Computed values

* Mn2GeS4 (I-42m): PET-OMat-S (machine-learned potential) (remark: doubtful: it relaxed to a cell whose proportions differ from the given one's by over 8%; without LO-TO splitting) highest optical phonon frequency at Γ 365 cm⁻¹
* Cs2ZrCl6 (P-3m1), +1.5% uniaxial strain along [1-100], other dimensions held: hybrid DFT (HSE06) (remark: without LO-TO splitting) highest optical phonon frequency at Γ 319 cm⁻¹
* CaF₂ (Fm3̄m, No. 225), +3% biaxial strain parallel to (110): DFT (PBEsol) (remark: without LO-TO splitting) highest optical phonon frequency at Γ 314 cm⁻¹; vs measured: unstrained CaF2 (fluorite, Fm-3m): highest zone-centre phonon = 323 cm⁻¹ (single crystal, 300 K, Raman spectroscopy)
* Nb₄Ir₄Ga₂BiSb (I4̄, No. 82): MACE-MPA-0 (machine-learned potential) (remark: without LO-TO splitting) highest optical phonon frequency at Γ 205 cm⁻¹
* AgSn2Te3 (Immm): PET-MAD-S 1.6 (machine-learned potential) (remark: without LO-TO splitting) highest optical phonon frequency at Γ 111 cm⁻¹
* HfTiMnRh (P4mm): DFT (r2SCAN) (remark: without LO-TO splitting) highest optical phonon frequency at Γ 326 cm⁻¹
* FeRu₃Ga₁₂ (Amm2, No. 38), +3.6% biaxial (001) strain at constant perpendicular cell length: DFT (PBEsol) (remark: without LO-TO splitting) highest optical phonon frequency at Γ 313 cm⁻¹
* BeZn₂S₃ (P3m1, No. 156): SevenNet-l3i5 (machine-learned potential) (remark: without LO-TO splitting) highest optical phonon frequency at Γ 564 cm⁻¹
* Ti6Al3C2N (Cm), -2.4% biaxial strain in the (010) plane: MACE-MPA-0 (machine-learned potential) (remark: without LO-TO splitting) highest optical phonon frequency at Γ 672 cm⁻¹
* Ta2Si3C5 (P3m1), -0.75% uniaxial strain along [0001]: DFT (PBEsol) (remark: without LO-TO splitting) highest optical phonon frequency at Γ 807 cm⁻¹
* WSi₂C₃ (Imm2, No. 44): PET-OMat-S (machine-learned potential) (remark: without LO-TO splitting) highest optical phonon frequency at Γ 742 cm⁻¹
* montroydite (HgO) (Pnma), -1% biaxial strain in the (001) plane: r²SCAN+D3(BJ) (remark: without LO-TO splitting) highest optical phonon frequency at Γ 588 cm⁻¹